DFT results

Crystal & Space group & Case & experimental value & Functional & Remark & Result \\
\hline
ordered Hf0.5Ti0.5O2 & P-1, No. 2 & - & - & r2SCAN+rVV10 & - & magnetic moment 0.00 μ_B/atom \\
Ba4Zr2SnTeO12 & R3 & - & - & r²SCAN & - & enthalpy of formation -2.88 eV per atom \\
Li2CaO & P4/nmm & - & - & phonons alone in PBEsol, at 300 K & - & electron mean free path at room temperature 8.9 nm \\
vanadium pentoxide & C2/m, No. 12 & - & volume = 12.42 Å³/atom (diffraction) & r2SCAN+rVV10 & - & cell volume per atom 12.3 Å^3/atom \\
Ba2CdNbO6 & Fm-3m & - & - & r²SCAN & the magnetic order is undecided & magnetic moment 0.10 μ_B/atom \\
Ce3MnC3 & Cmcm & - & - & r²SCAN & - & bulk modulus 99 GPa \\
ordered MoTe1.25Se0.75 & Pm, No. 6 & - & - & r2SCAN+rVV10 & - & magnetic moment 0.00 μ_B/atom \\
Tl2AgGa3Al4S12 & P21 & - & - & HSE & - & theoretical min. direct gap 3.66 eV \\
KMgBi & P4/nmm, No. 129 & temperature: 900, bands: hse06, carriers: holes, doping: 19 & - & AMSET without the carriers' screening of phonons (r2SCAN's bands fitted to HSE06's, with spin-orbit coupling) & - & AMSET thermopower at 900 K for 10¹⁹ cm⁻³ hole doping 302 μV K⁻¹; maximum p-type power factor at 900 K from AMSET 8.3 μW/(cm K²); peak thermoelectric power factor (PF) for holes along the most favorable axis calculated with AMSET at 900 K 11.0 μW/(cm K²); thermoelectric power factor (PF) anisotropy ratio, best/worst axis, with hole doping optimized for the best axis (AMSET, T = 900 K) 5.2; maximum p-type thermoelectric figure of merit at 900 K (assumed κ_L) 0.41 \\
Al2Si7C7N2 & Cmc21, No. 36 & - & - & HSE06 with spin-orbit coupling where it matters, at 300 K & - & density of states effective mass for electrons m_de with the HSE06 hybrid functional 0.77 m_0 \\
(001) ScZr3N3 surface & Cm, No. 8 & - & - & GGA-PBEsol & - & specific surface energy 2.20 J/m^2 \\
MgAl3B8 & P6/mmm, No. 191 & nonmagnetic calculation & - & r²SCAN & - & theoretical band gap 0.00 eV \\
KBaSb & P63/mmc, No. 194 & temperature: 300 & - & Boltzmann equation in PET-MAD, on a structure that the potential relaxed and DFT didn't & - & mean LTC at room temperature (phonon Boltzmann equation, machine-learned force field) 0.99 W/(m·K); lattice thermal conductivity along the most conductive direction at room temperature from the Boltzmann transport equation with a machine-learned potential 1.14 W/(m·K); lowest principal lattice thermal conductivity (LTC) at room temperature from a phonon BTE calculation with a machine learning potential (MLP) 0.92 W/(m·K); highest-to-lowest directional ratio of lattice thermal conductivity κ_l at room temperature obtained by solving the BTE with a machine learning potential (MLP) 1.23; average isotopically pure lattice thermal conductivity at room temperature (BTE, machine-learning potential) 1.00 W/(m·K); MLIP-predicted mean relative line width of the phonon modes at room temperature from the Peierls-Boltzmann equation 3.66 % \\
NaAgIn2Se4 & R-3m, No. 166 & temperature: 600, bands: hse06, carriers: holes, doping: 19 & - & strained cells' stresses (r2SCAN+rVV10) & - & input longitudinal modulus for the AMSET calculation 92 GPa \\
Li4Ti3S8 & R-3m & - & - & r²SCAN & - & enthalpy of formation -1.47 eV per atom \\
ordered RbBaSb0.5P0.5 & P-6m2, No. 187 & - & - & r²SCAN & - & density 4.49 g/cm3; energy above the convex hull of competing phases 50 meV atom⁻¹; E_coh 2.81 eV per atom \\
Li2ZnSnS4 & I-4, No. 82 & - & - & r2SCAN+rVV10 & - & bulk modulus 45 GPa \\
scheelite-type lead tungstate & I41/a, No. 88 & - & - & r²SCAN & - & shear modulus G 26 GPa; Young's modulus E 71 GPa \\
Li3Ba2NbN4 & C2/c & gap: HSE06, wavelength: 450, height: 90 & - & r2SCAN with the gap of HSE06, with independent particles & - & maximum principal index of refraction at λ = 450 nm 2.63 \\
Sc3Rh4Al & R-3m, No. 166 & - & - & linear response in r2SCAN & - & electron-phonon mass enhancement parameter λ at the r2SCAN level, after any spin-orbit coupling correction 0.07 \\
NaLaFe6Pd2Sb24 & R-3, No. 148 & - & - & GGA-PBEsol & - & density 7.94 g/cm3; energy above the convex hull of competing phases -19 meV atom⁻¹ \\
(10-12) CoNi2Si6 surface & P-3m1, No. 164 & nonmagnetic calculation & - & r²SCAN & - & specific surface energy 1.48 J/m^2 \\
tungsten disilicide & C222, No. 21 & - & - & Boltzmann transport at a constant relaxation time (r2SCAN's bands fitted to HSE06's, with spin-orbit coupling) & - & n-type PF_max (600 K, τ = 10 fs) 16.6 μW/(cm K²); (S²σ)_max for electron doping along the highest-PF axis (CRTA, τ = 10 fs, T = 600 K) 30.6 μW/(cm K²); maximum p-type power factor at 600 K (τ = 10 fs) 10.3 μW/(cm K²); p-type PF_max (best axis, 600 K, τ = 10 fs) 29.4 μW/(cm K²); Seebeck coefficient α (no doping, 600 K) -64 μV K⁻¹; n-type conductivity mass at 600 K and a doping level of 10²⁰ cm⁻³ 0.29 m_0 \\
potassium hexafluoronickelate(IV) & P-3m1, No. 164 & - & - & r²SCAN & - & magnetic moment 0.00 μ_B/atom \\
BiFeO3 & Pna21 & - & BiFeO3 (rhombohedral R3c): density = 8.33 g/cm³ (powder, X-ray density, XRD Rietveld) & HSE & - & theoretical min. direct gap 3.61 eV; density 7.60 g/cm3; energy above the convex hull of competing phases 13 meV atom⁻¹ \\
ordered MgHf0.5Zr1.5N3 & P3m1, No. 156 & - & - & r²SCAN & - & density 6.90 g/cm3; energy above the convex hull of competing phases 180 meV atom⁻¹; E_coh 6.22 eV per atom; DOS at E_F 0.29 per eV per atom \\
Ta2Fe4ZnSi & P4/mmm, No. 123 & - & - & r2SCAN+rVV10 & - & shear modulus G 154 GPa; Young's modulus E 385 GPa \\
(0001) Pd3S surface & R32, No. 155 & - & - & r²SCAN & perhaps lowered by a distortion & specific surface energy 0.22 J/m^2 \\
WMo3Re4 & Pmm2, No. 25 & - & - & r2SCAN with the coupling to phonons & - & γ (r2SCAN) 41.81 mJ/(mol K²) \\
Dy2MgGe2 & P4/mbm, No. 127 & - & - & r²SCAN & - & ρ(300 K) 36.4 μΩ-cm \\
rhombohedral lanthanum aluminate & - & - & formation enthalpy = -1801.6 kJ/mol (perovskite, 298 K) & r²SCAN & - & enthalpy of formation -3.62 eV per atom \\
Tl4CdNb2O8 & C2/m, No. 12 & - & - & r²SCAN & - & theoretical Kane energy at the minimum direct band gap 0.18 eV \\